DFT results

| Crystal | Symmetry | Functional | Remark | ΔEf [eV per atom] | expt. |
|---|---|---|---|---|---|
| GdGa3O6 | #12 | SevenNet-0 (machine-learned potential) | - | -2.24 | - |
| SiGeCl4 | Pmn21 | DFT-LDA | - | -1.02 | - |
| Cs2CaTe2 | #72 | PET-OMAD-S (machine-learned potential) | - | -1.25 | - |
| RbSnBr3 | R-3c | DFT-LDA | - | -1.56 | - |
| W2Mo3N5 | #187 | optB88-vdW | doubtful: it includes the strain energy of another functional's geometry | -0.40 | - |
| CuS (cupric sulfide) | #216 | DFT (PBEsol) | - | -0.23 | CuS (covellite, P63/mmc): formation enthalpy = -53.1 kJ/mol, or -0.275 eV/atom (298.15 K) |
| Rb2SCl4IBr | #107 | DFT (PBEsol) | - | -1.03 | - |
| Ca2V2O7 | C2/m | optB88-vdW | doubtful: it includes the strain energy of another functional's geometry | -3.16 | Ca2V2O7 (P-1): formation enthalpy = -3083 kJ/mol (298 K, Kubaschewski's thermochemical tables) |
| Cd2AsAt | #122 | r²SCAN-L | - | -0.40 | - |
| MgCdO2 | #122 | MACE-MPA-0 (machine-learned potential) | - | -1.95 | - |
| CaZn3Ga | #107 | WC | doubtful: it includes the strain energy of another functional's geometry | -0.31 | - |
| CuPS | #62 | HSE06 hybrid DFT | doubtful: it includes the strain energy of another functional's geometry | -0.30 | - |
| Ge2P3N | #4 | SCAN+rVV10 | doubtful: it includes the strain energy of another functional's geometry | 0.17 | - |
| RbCdYBr5Cl | #1 | LAK | doubtful: it includes the strain energy of another functional's geometry | -1.99 | - |
| In3Ga3SSe5 | #8 | r2SCAN meta-GGA | doubtful: it includes the strain energy of another functional's geometry | -0.67 | - |
| SrGeSe2 | Cm | DFT (PBEsol) | - | -1.11 | - |